Benchmark for CoP2 (P21/c)

Density: calculated: GGA-PBEsol 5.29 g/cm³; r2SCAN meta-GGA 5.17 g/cm³; GGA-PBE 5.11 g/cm³; r2SCAN+rVV10 5.21 g/cm³ | experiment: 5.08 g/cm³ (monoclinic, 300 K)
Band gap: calculated: GGA-PBE 0.48 eV; HSE06 hybrid DFT 0.77 eV; PBE0 1.18 eV; PBEsol with its own U and V, on the r2SCAN structure 0.00 eV; DFT-LDA 0.53 eV; DD-r2SCANH, on the r2SCAN structure 0.74 eV; optB86b-vdW 0.47 eV; revPBE 0.47 eV; vdW-DF-cx 0.49 eV; GGA-PBEsol 0.51 eV; revTPSS 0.47 eV; rev-vdW-DF2 0.47 eV; r2SCAN+D4 0.57 eV; an optimally tuned hybrid, on the r2SCAN structure 0.70 eV | experiment: 0.34 eV (powder, temperature dependence of resistivity)